Within PBE+D4, the (100) facet of orthorhombic SiO2 (silica) (space group Pna21) (5.1-Å-thick slab) is found to have a calculated Eg of 6.76 eV. As measured, bulk SiO2 (phase not stated) has a band gap of 9.0 eV (300 K).
trigonal Pb3SSeTe (space group P3m1) was studied in HSE06@PBE, where its calculated Eg equals 0.89 eV.
The (010) facet of orthorhombic NiGe (nickel germanide) (space group Pmmn) (6.7-Å-thick slab) was studied in PBEsol, where its calculated Eg equals 0.00 eV.
wurtzite silver bromide (11-20) (space group P63mc) (17.4-Å-thick slab) was studied in PBEsol, where its calculated Eg equals 1.31 eV. Measurements on bulk AgBr (Fm-3m) find a band gap of 2.5 eV (powder, UV-vis diffuse reflectance).